Calculated properties

[LDA] cubic PbTiO3 (Pm-3m), started as Pm-3m: volume = 11.7 Å³/atom [expt.: PbTiO3 (P4mm): volume 12.62 Å³/atom (298 K, diffraction)]
[PBEsol+D3] Sr3PbF8 (Pm-3m): volume = 15.9 Å³/atom
[PBEsol] PbZr3O4Cl6 (Fm-3m, #225), at 12 GPa: volume = 15.2 Å³/atom
[MACE-MPA-0 (machine-learned potential)] PtNiGe2 (P21/m, #11), -1.5% biaxial strain in the (001) plane: volume = 15.3 Å³/atom
[PBE+D3(BJ)] AuBiH4 (Cmmm, #65), at 4.5 GPa: volume = 11.5 Å³/atom
[PBEsol] RuNiGe2 (P4/mmm, #123): volume = 13.0 Å³/atom
[PBE] stannite CuZn2InSe4, at 0.5 GPa: volume = 24.3 Å³/atom
[PBEsol] Sc3CoC4 (Immm, #71): volume = 10.8 Å³/atom [expt.: volume 11.11 Å³/atom (293 K, diffraction)]
[PBE] GaAlNP (Pmm2), -0.5% uniaxial strain along [100]: volume = 15.5 Å³/atom
[SevenNet-l3i5 (machine-learned potential)] rhombohedral CsGeCl3 (R3m): volume = 34.7 Å³/atom
[PET-OMAD-S (machine-learned potential)] AlNbO4 (P-4m2, #115): volume = 9.8 Å³/atom
[PBEsol] NbWAs2P2 (Cm, #8), +3% uniaxial strain along [001]: volume = 16.4 Å³/atom
[PBEsol] Ag2Li3F5 (I4/mmm, #139), at 1.5 GPa: volume = 10.2 Å³/atom
[PBE+U] Cu2CoF4 (P4122): volume = 14.1 Å³/atom
[GFN1-xTB (tight binding)] GeSi7 (I-42m): volume = 22.3 Å³/atom
[PBE] MoCrO4 (Cmm2, #35), +2% uniaxial strain along [100]: volume = 10.7 Å³/atom
[PBEsol] V2Si3C5 (P3m1): volume = 10.8 Å³/atom
[Stillinger-Weber (force field)] Zn5S3Se2 (R3m, #160): volume = 21.1 Å³/atom
[PBE] Co4HfZrSi4 (C2/m, #12), +1% biaxial strain in the (100) plane: volume = 13.6 Å³/atom
[PET-OMat-S (machine-learned potential)] Ca2TaSnO6 (P4/mmm, #123), at 2.5 GPa: volume = 13.5 Å³/atom
[GFN1-xTB (tight binding)] WMoS4 (P-6m2, #187), -2% biaxial strain in the (0001) plane (remark: doubtful: it relaxed to a cell whose proportions differ from the given one's by over 8%): volume = 16.7 Å³/atom
[r2SCAN] orthorhombic LaScO3: volume = 13.3 Å³/atom [expt.: volume 13.31 Å³/atom (diffraction)]
[PBEsol] HfTiO4 (P4/nbm), started as P4/nbm: volume = 10.3 Å³/atom
[PBE+D3] Na2CuLaCl6 (Fm-3m, #225), at 2 GPa: volume = 26.5 Å³/atom
[rev-vdW-DF2] ScCu4Al8 (I4/mmm, #139): volume = 15.0 Å³/atom
[SCAN] beta-Co: volume = 10.7 Å³/atom [expt.: volume 11.13 Å³/atom (291 K, diffraction)]
[revTPSS] B1 HfN: volume = 11.5 Å³/atom [expt.: volume 11.53 Å³/atom (diffraction)]
[PBE] PbSnSTe (C2/m, #12), +1% uniaxial strain along [010]: volume = 30.0 Å³/atom
[PBEsol] SnZnSSe (R3m, #160): volume = 27.0 Å³/atom
[PBEsol] HfZrTi2O8 (C222), +1.5% biaxial strain in the (001) plane: volume = 12.8 Å³/atom
[PET-OMAD-S+D3(BJ) (machine-learned potential)] ZrPtSe4 (P2/m, #10): volume = 20.6 Å³/atom
[LDA] MgSnS2 (P4/nmm, #129), at 2 GPa (remark: doubtful: the cell isn't fully relaxed): volume = 21.4 Å³/atom